First-principles data

Compound & Space group & Case & Theory & Remark & Result & experimental value \\
\hline
Ba3ZrSn2O9 & P4/mmm & - & r²SCAN & - & mass density 6.801 g/cm3; mean nearest-neighbour (NN) spacing 2.242 Å; unit-cell parameter a 4.168 Å; lattice parameter c 12.43 Å; mean Sn-site bond distance (CN = 6) 2.075 Å & - \\
TiPt2CoSi4 & Pm & +0.75% uniaxial strain along [010] & r²SCAN & - & calculated band gap 0.0 eV & - \\
TiTa & Cmmm & +1.2% strain applied along the [100] axis & GGA-PBE & - & maximum distance from Ta to its first-shell neighbors 2.844 Å; mean transverse strain ε_trans -0.501 % & - \\
Ta2Al3C4 & P63/mmc & -2% biaxial strain in the (11-20) plane & r²SCAN & - & unit-cell parameter a 3.245 Å; lattice parameter c 21.07 Å; mass density 8.346 g/cm3; mean nearest-neighbour (NN) spacing 2.027 Å; shortest Ta nearest-neighbour distance 2.182 Å; maximum distance from Ta to its first-shell neighbors 2.446 Å & - \\
RuCu & P-6m2 & - & DFT-LDA & - & density of electronic states g(E) within roughly 0.2 eV on either side of the Fermi level 1.225 states/eV per atom; mean Fermi velocity ⟨vF⟩ 3.725 10⁵ m/s; directionally averaged bare plasma frequency 7.345 eV; intraband plasma frequency ωp (E ∥ ab) 7.985 eV; ħω_p,c 5.859 eV; orientation-averaged ρλ product 4.598 10⁻¹⁶ Ω m² & - \\
ordered InSe0.75S0.25 & Pm & - & PBEsol+D3(BJ) & doubtful: the gap is so narrow that the bands may be inverted & electron band mass 0.07 m0 & - \\
B3NPAs & P3m1 & - & PET-OMAD-S (machine-learned potential) & - & polycrystalline shear modulus in the Voigt-Reuss-Hill approximation 111.8 GPa; E_VRH 277.1 GPa; stiffness matrix element C11 287.0 GPa; stiffness matrix element C12 130.3 GPa; stiffness matrix element C13 76.27 GPa; stiffness matrix element C33 466.2 GPa & - \\
ordered InP0.375As0.625 & Amm2 & ordered, space group Amm2, 54% unlike pairs & LAK & doubtful: it includes the strain energy of another functional's geometry & energy per atom referenced to the Amm2-ordered phase with 42% unlike pairs 0.637 meV per atom & - \\
LiAgTaNbO6 & R3 & -1% strain applied along the [1-100] axis & GGA-PBEsol & - & unit-cell parameter a 5.299 Å; lattice parameter c 13.92 Å; mass density 7.090 g/cm3; mean nearest-neighbour (NN) spacing 1.973 Å; shortest Li nearest-neighbour distance 2.144 Å; maximum distance from Li to its first-shell neighbors 2.256 Å & - \\
ordered ZnS0.75Se0.25 & Cmmm & - & GGA-PBEsol & - & E_form -0.5 eV atom⁻¹ & - \\
WMoS4 & P-6m2 & at 6 GPa & TPSS & - & calculated band gap 0.5 eV & WMoS4 (alloy, P63/mmc) at ambient pressure: band gap = 1.4 eV (photoluminescence at ambient conditions) \\
ScBCO & - & two-dimensional crystal, with the lattice vectors of InBCO & HSE03 & - & calculated smallest direct gap 0.995 eV & - \\